{"compound": "silicon diphosphide (SiP₂)", "space_group": "#55", "system": "two-dimensional crystal, 1-layer-thick film", "method": "r2SCAN+D3(BJ)", "theoretical energy band gap [eV]": 1.5, "expt.": "bulk SiP2 (Pbam): optical gap 1.89 eV (300 K, optical absorption)"}